{"compound": "yttrium iron oxide Y3Fe5O12", "space_group": "Ia-3d", "experiment": "shear modulus 78 GPa, Young's modulus 200 GPa (garnet), Poisson's ratio 0.29, C11 269 GPa (garnet, single crystal, 298 K), C12 107.7 GPa (garnet, single crystal, 300 K)", "method": "HSEsol", "polycrystalline shear modulus G [GPa]": 81.4, "polycrystalline elastic modulus E [GPa]": 212, "isotropic Poisson's ratio": 0.300, "C11 [GPa]": 287, "C12 [GPa]": 120, "C13 [GPa]": 120}
{"compound": "copper indium telluride CuInTe2", "space_group": "I-42d", "system": "structure relaxed with r2SCAN+rVV10", "experiment": "band gap 0.95 eV (chalcopyrite, 298 K)", "method": "HISS", "theoretical smallest valence-to-conduction band separation at the same k-point [eV]": 1.36}